{"compound": "Ba₂TiNbO₆", "space_group": "No. 123", "method": "DFT (r2SCAN)", "volume [Å³ per atom]": 13.3}
{"compound": "Ta₂TiVC₄", "space_group": "No. 10", "system": "+1% biaxial strain in the (001) plane", "method": "DFT-PBEsol", "volume [Å³ per atom]": 10.3}
{"compound": "Mo₃RuCN₃", "space_group": "No. 156", "method": "r2SCAN+rVV10", "density of states within about 0.2 eV of the Fermi level [states/eV per atom]": 0.617}
{"compound": "W2Mo2GeSi7", "space_group": "P4mm", "method": "DFT (r2SCAN)", "lattice constant a [Å]": 3.223, "lattice constant c [Å]": 15.72, "density [g/cm³]": 8.425, "mean distance to the nearest neighbour [Å]": 2.590}
{"compound": "ordered Cd₀.₂₅Mg₀.₇₅O", "system": "nanosheet", "method": "HSE06@PBE", "calculated band gap [eV]": 3.12}
{"compound": "Hf2Ti3N5", "space_group": "R-3m", "system": "+1% biaxial strain in the (0001) plane", "method": "DFT (r2SCAN)", "density of states within about 0.2 eV of the Fermi level [states/eV per atom]": 0.397}
{"compound": "LaYAl2O6", "space_group": "I-42m", "method": "DFT-PBE", "calculated smallest direct gap [eV]": 3.728}
{"compound": "SnSi4Ge5", "space_group": "I-4m2", "system": "-1.2% biaxial strain in the (001) plane", "method": "DFT-PBE", "lattice constant a [Å]": 3.993, "lattice constant c [Å]": 28.87, "density [g/cm³]": 4.288, "mean distance to the nearest neighbour [Å]": 2.445, "shortest distance from Ge to its first shell of neighbours [Å]": 2.421, "longest distance from Ge to its first shell of neighbours [Å]": 2.606}
{"compound": "MnZnPCl", "system": "nanosheet", "method": "HSE03", "remark": "not the ground state", "calculated band gap [eV]": 0.96}
{"compound": "ZrPtSe₄", "space_group": "No. 164", "system": "+1.6% biaxial strain in the (0001) plane", "method": "PBE+D3(BJ)", "density of states within about 0.2 eV of the Fermi level [states/eV per atom]": 0.177, "energy relative to the unstrained cell [meV/atom]": 5.345, "mean in-plane stress, positive in tension [GPa]": 2.401}
{"compound": "EuBi₃", "space_group": "No. 123", "method": "DFT-PBEsol", "volume [Å³ per atom]": 29.8}
{"compound": "rock-salt AgCl", "space_group": "No. 225", "method": "DFT-PBEsol", "remark": "without LO-TO splitting", "top optical phonon [cm⁻¹]": 117, "experiment": "highest zone-centre phonon = 119 cm⁻¹ (25 K, far-infrared reflection)"}
{"compound": "RbSn₂AsBr₂", "space_group": "No. 187", "system": "+2.25% shear strain between [1-100] and [11-20]", "method": "DFT-PBEsol", "energy relative to the unstrained cell [meV/atom]": 0.383, "shear stress [GPa]": 0.179}
{"compound": "ordered Al₀.₄Ga₀.₆N", "space_group": "No. 160", "method": "DFT-PBEsol", "density [g/cm³]": 5.020, "mean distance to the nearest neighbour [Å]": 1.916, "lattice constant a [Å]": 3.147, "lattice constant c [Å]": 38.55, "mean distance from the Al site to its 4 nearest neighbours [Å]": 1.910}
{"compound": "wurtzite BeSe", "space_group": "No. 186", "method": "DFT-PBE", "density [g/cm³]": 4.188, "mean distance to the nearest neighbour [Å]": 2.243, "lattice constant a [Å]": 3.656, "lattice constant c [Å]": 6.027, "mean distance from the Se site to its 4 nearest neighbours [Å]": 2.246, "experiment": "BeSe (sphalerite, F-43m): density = 4.315 g/cm³"}
{"compound": "Co₃Ge₂", "space_group": "No. 187", "method": "DFT-PBE", "net moment [μB per atom]": 0.40}
{"compound": "ordered Cd₀.₅Zn₀.₅Te", "space_group": "No. 156", "system": "-1% biaxial strain in the (0001) plane", "method": "GLLB-SC", "hole mass (harmonic mean over directions) [m_e]": 0.239}
{"compound": "YGaAlN₃", "space_group": "No. 44", "system": "at 4 GPa", "method": "DFT-PBE", "volume [Å³ per atom]": 11.0}
{"compound": "CdHg₅S₆", "space_group": "No. 1", "method": "DFT-PBEsol", "hole mass (harmonic mean over directions) [m_e]": 1.823}
{"compound": "Ti₂TaW₃", "space_group": "No. 156", "method": "DFT (r2SCAN)", "density of states within about 0.2 eV of the Fermi level [states/eV per atom]": 0.962}
{"compound": "VZr2TaSi4", "space_group": "Pmmm", "method": "DFT-PBE", "density of states within about 0.2 eV of the Fermi level [states/eV per atom]": 0.502}
{"compound": "wurtzite ZnSe", "space_group": "No. 186", "method": "DFT-PBEsol", "lowest optical phonon at the zone centre (negative if imaginary) [cm⁻¹]": 54.66}
{"compound": "lithium formate monohydrate (LiCH₃O₃)", "system": "-0.5% biaxial strain in the (001) plane", "method": "PBE+D3(BJ)", "remark": "doubtful", "lattice constant b [Å]": 6.365, "experiment": "LiCH3O3 (Pna21): a = 9.986, b = 6.488, c = 4.852 Å (single crystal, 290 K, single-crystal X-ray diffraction, on the paper's own axes)"}
{"compound": "ordered Ge₀.₃₇₅Sn₀.₃₇₅Si₀.₂₅", "space_group": "No. 8", "method": "GFN1-xTB (tight binding)", "volume [Å³ per atom]": 27.8}
{"compound": "Ba₃NbV₂O₉", "space_group": "No. 1", "method": "PBE+U", "net moment [μB per atom]": 0.20}
{"compound": "diamond-cubic Ge", "space_group": "No. 227", "method": "GFN1-xTB (tight binding)", "bulk modulus [GPa]": 69, "experiment": "bulk modulus = 76 GPa (diamond)"}
{"compound": "Pb₂LaNbO₆", "space_group": "No. 12", "system": "-0.5% biaxial strain in the (010) plane", "method": "MACE-MPA-0 (machine-learned potential)", "energy relative to the unstrained cell [meV/atom]": 0.415, "mean in-plane stress, positive in tension [GPa]": -0.842}
{"compound": "CuAu-type In₀.₅Ga₀.₅As", "system": "-1.5% uniaxial strain along [110]", "method": "DFT-PBE", "lowest optical phonon at the zone centre (negative if imaginary) [cm⁻¹]": 58.57}
{"compound": "K₂CdSe₂O₆", "space_group": "No. 166", "method": "DFT (r2SCAN)", "mean electron mass [electron masses]": 0.68}
{"compound": "Ag₃In", "space_group": "No. 65", "method": "DFT (r2SCAN)", "remark": "doubtful: it includes the strain energy of another functional's geometry", "energy of formation [eV per atom]": 0.08}
{"compound": "Ga₃AlB₂N₆", "space_group": "No. 8", "method": "DFT-PBEsol", "shortest distance from N to its first shell of neighbours [Å]": 1.543, "longest distance from N to its first shell of neighbours [Å]": 2.049}
{"compound": "Li₆O₂ClBr", "space_group": "No. 123", "system": "+2% biaxial strain in the (001) plane, other dimensions held", "method": "TPSS", "mean electron mass [electron masses]": 0.47}